Computed values

* PtSc<sub>3</sub>Si<sub>2</sub>Y<sub>3</sub> (space group P-62m, hexagonal): hybrid DFT (HSE06) DOS within ~0.2 eV of E<sub>F</sub> 1.107 states/eV per atom
* AgInMnS<sub>3</sub> (space group P1, triclinic), +2% equibiaxial strain in (001), other strain components zero: DFT-PBEsol mean nearest-neighbor separation 2.413 angstrom, minimum first-shell coordination distance d<sub>min</sub> of S 2.349 angstrom, longest S–neighbour distance in the first coordination sphere 2.566 angstrom
* Mg<sub>2</sub>N<sub>2</sub>Ni (space group C2/m, monoclinic), (001) plane strained biaxially by +1.5%: PET-MAD-S 1.6 (machine-learned potential) cell volume per atom 12.1 Å³ per atom
* CdMgSSe (space group R3m, rhombohedral): DFT (r2SCAN) cell volume per atom 25.7 Å³ per atom
* zinc-blende AlP (space group F-43m): OFR2 calculated bandgap energy 1.68 eV [measured: band gap = 2.45 eV (300 K, indirect absorption edge)]
* AuNTi<sub>3</sub> (space group Pm-3m, cubic), (001) plane strained biaxially by +3%: DFT (r2SCAN) (remark: without LO-TO splitting) highest Γ-point phonon frequency 691 1/cm
* Nb4SiC2Sb (space group P-6m2): DFT-PBEsol stiffness matrix element C33 298.2 GPa, stiffness matrix element C44 140.7 GPa, VRH Poisson's ratio 0.301, polycrystalline longitudinal sound velocity 6.494 km/s, isotropic aggregate V<sub>S</sub> 3.463 km/s, Debye temperature (elastic) 471.5 K
* AlInSe<sub>2</sub> (space group Cc, monoclinic): DFT (LDA) electron band mass 0.25 m0
* AlIn<sub>4</sub>P<sub>3</sub>Sb<sub>2</sub> (space group Cm, monoclinic): DFT-PBEsol bulk modulus 58 GPa
* half-Heusler GeIrNb: DFT (LDA) lowest optical phonon frequency at Γ (imaginary shown as negative) 204.2 1/cm
* Br<sub>2</sub>CdI<sub>2</sub>Pb (space group C2/m, monoclinic): DFT (LDA) electron band mass 0.33 m0
* AgCu<sub>3</sub>Y<sub>2</sub> (space group P4mm, tetragonal): HSE03+SOC DOS within ~0.2 eV of E<sub>F</sub> 0.293 states/eV per atom
* MoN (space group Pnma): PET-MAD-S 1.6 (machine-learned potential) cell volume per atom 10.1 Å³ per atom [measured: MoN (P63mc): volume = 10.01 Å³/atom (diffraction)]
* MgSe<sub>2</sub>TeZn<sub>2</sub> (space group Imm2, orthorhombic): DFT (r2SCAN) formation energy from the elements -0.90 eV per atom
* AgPt (space group P4/nmm, tetragonal), in the RuPt lattice: MACE-MPA-0 (machine-learned potential) lowest optical phonon frequency at Γ (imaginary shown as negative) 100.0 1/cm
* Ag3Si2 (space group R-3m): DFT-PBEsol (remark: without LO-TO splitting) highest Γ-point phonon frequency 277 1/cm
* Na2La4Ta2S11O (space group P1), at 4.5 GPa: PET-OMat-S (machine-learned potential) cell volume per atom 21.2 Å³ per atom
* CuHgNaS<sub>4</sub>Si (space group I-4, tetragonal): PET-MAD-S 1.6 (machine-learned potential) lowest optical phonon frequency at Γ (imaginary shown as negative) 43.28 1/cm
* InSr<sub>4</sub>Zn (space group P4/mmm, tetragonal), -1.2% uniaxial strain parallel to [001]: hybrid DFT (HSE06) DOS within ~0.2 eV of E<sub>F</sub> 0.672 states/eV per atom, strain energy 0.391 meV atom⁻¹, uniaxial normal stress (compression negative) -0.250 GPa
* AlCuIr<sub>2</sub> (space group Fm-3m, cubic): DFT-PBEsol lowest optical phonon frequency at Γ (imaginary shown as negative) 135.7 1/cm
* CaTeF6 (space group C2/m): hybrid DFT (HSE06) (remark: without LO-TO splitting) highest Γ-point phonon frequency 580 1/cm
* F<sub>4</sub>La<sub>2</sub>S<sub>2</sub>Sr (space group I4/mmm, tetragonal), (001) plane strained biaxially by -1%: PET-MAD-S 1.6 (machine-learned potential) lowest optical phonon frequency at Γ (imaginary shown as negative) 70.11 1/cm
* MgS<sub>2</sub>Te<sub>4</sub>Zn<sub>5</sub> (space group Cm, monoclinic): HISS calculated bandgap energy 2.66 eV
* Cu2ZnGeTe4 (space group I-42m), -4.5% uniaxial strain along [110], other dimensions held: HISS calculated minimum direct energy gap 0.808 eV, strain energy 18.05 meV atom⁻¹, uniaxial normal stress (compression negative) -4.956 GPa
* Al<sub>2</sub>NP (space group P-4m2, tetragonal), -0.8% uniaxial strain parallel to [100]: DFT (r2SCAN) cell volume per atom 14.8 Å³ per atom
* Cs<sub>4</sub>CuO<sub>2</sub>RbSe (space group P4/mmm, tetragonal): DFT (r2SCAN) formation energy from the elements -1.19 eV per atom
* BaSr2Ca3As6 (space group R32): hybrid DFT (HSE06) formation energy from the elements -1.21 eV per atom
* Ba<sub>3</sub>Ga<sub>2</sub>O<sub>9</sub>W (space group P-3m1, trigonal): DFT (r2SCAN) (remark: doubtful) electron band mass 1.62 m0
* AsAu<sub>2</sub>PSr<sub>2</sub> (space group P-6m2, hexagonal): DFT (r2SCAN) (remark: without LO-TO splitting) highest Γ-point phonon frequency 181 1/cm
* Bi4SeS3Te2 (space group Pm): DFT (LDA) direction-averaged hole mass m<sub>h</sub> (harmonic mean) 0.794 m0
* Cl<sub>6</sub>Fr<sub>2</sub>GaTl (space group Fm-3m, cubic): PET-MAD-S 1.6+D3(BJ) (machine-learned potential) polycrystalline longitudinal sound velocity 2.821 km/s, isotropic aggregate V<sub>S</sub> 1.501 km/s, Debye temperature (elastic) 159.0 K
* IrO<sub>2</sub>Pd (space group R-3m, rhombohedral): PET-OMAD-S (machine-learned potential) modulus of rigidity (Hill average) 49.39 GPa, E<sub>Hill</sub> 137.1 GPa, stiffness matrix element C11 257.9 GPa, stiffness matrix element C12 132.4 GPa, stiffness matrix element C13 188.8 GPa, stiffness matrix element C33 380.1 GPa